Calculations on C14 HfAl2 (space group P63/mmc) with r2SCAN yield a shear modulus of 101 GPa and a modulus of elasticity of 240 GPa.
Calculations on MnSbS2Cl (space group Pnma, orthorhombic) with r²SCAN+rVV10 yield a current spin polarization along the optimal direction of 0.0 %, a maximum altermagnetic spin splitting of 0.00 eV, an average AM spin splitting of 0.000 eV and an energy by which the lowest altermagnetic ordering is favored over its best non-AM competitor of -7.0 meV per magnetic atom.
Calculations on U3As2P (space group P-3m1, trigonal) with r2SCAN yield a formation energy per atom of -1.25 eV/atom.
Calculations on BaMn2F8 (barium manganese fluoride) (space group P-1, triclinic) with r²SCAN+rVV10 yield a formation energy per atom of -3.24 eV/atom.
Calculations on NaNi4P3 (sodium nickel phosphide) (space group P4/mmm, tetragonal) with r2SCAN yield a formation energy per atom of -0.56 eV/atom.
Calculations on Eu3Cu2Be2P4 (space group P-3m1) with r2SCAN yield a maximum on-site magnetic moment of 6.79 Bohr magnetons, a magnetic polarization J of 1.22 T, an unsigned degree of spin polarisation at EF of 93 % and an energy change from FM to the most stable non-FM ordering of 1 meV per magnetic atom.
Measurements on Na2UF6 (P3) find a volume of 13.01 Å³/atom (diffraction). Calculations on Na2UF6 (sodium uranium fluoride) (space group Fddd, orthorhombic) with r²SCAN+U yield a cell volume per atom of 17.9 Å³/atom.
Measurements on Ag2GeS3 (Cmc21) find a smallest direct gap of 2.13 eV (powder, UV-vis diffuse reflectance) and a density of 4.828 g/cm³ (orthorhombic, calculated from lattice parameters, X-ray). Calculations on Ag2GeS3 (space group Cmc21, orthorhombic) with HSEsol yield a calculated Eg (direct) of 1.80 eV, a D_calc of 4.91 g/cm3 and a signed distance to the hull of all other phases (positive above) of -13 meV atom⁻¹.
With r2SCAN, we obtain for NaLi3Pt2Bi2 intermetallic (space group R3m, rhombohedral) a cell volume per atom of 18.6 Å³/atom.
When SrHfO3 (Pnma) is measured, the band gap is 6.1 eV (film, spectroscopic ellipsometry). With HSE06, we obtain for strontium hafnium oxide (space group Pnma, orthorhombic) a calculated Eg (direct) of 5.84 eV.
With r2SCAN, we obtain for GaLiSi2O6 (space group C2, monoclinic) a D_calc of 2.29 g/cm3, a signed distance to the hull of all other phases (positive above) of 69 meV atom⁻¹ and an atomization energy per atom of 5.73 eV/atom.
Calculations on Cs3Sb2Te3 (space group R3, rhombohedral) with HSE06 yield a calculated VBM–CBM gap of 2.09 eV.